Simulation summary

As measured, SiO2 (P42/mnm) has an optical gap of 8.75 eV (single crystal, 290 K, optical absorption threshold). HSE06@PBE predicts that silicon(IV) oxide (SiO2) [Imma, #74] has a calculated smallest direct gap of 7.153 eV.